Calculated properties

Heusler LiAg₂In, v_{In}×, 32-atom cell | PBE | density of states within about 0.4 eV of the Fermi level: 0.291 states/eV per atom
Co (Fm3̄m) | r²SCAN | density of states within about 0.4 eV of the Fermi level: 0.720 states/eV per atom | spin polarisation near the Fermi level: -64.76 % | largest spin moment on one atom: 1.941 μB [experimental value: Co (cubic close-packed (fcc), nanocrystalline, Fm-3m): ordered moment 1.8 μB (film, 21.6 nm, for Co, 300 K, SQUID magnetometry)]
Y₃Pd₄ (R3̄) | AM05 | density of states within about 0.4 eV of the Fermi level: 0.526 states/eV per atom
ordered Ta₀.₈Nb₀.₂C (R3̄m), Hf_{Ta} (site 2 of 2), 25% Hf | PBE | density of states within about 0.4 eV of the Fermi level: 0.285 states/eV per atom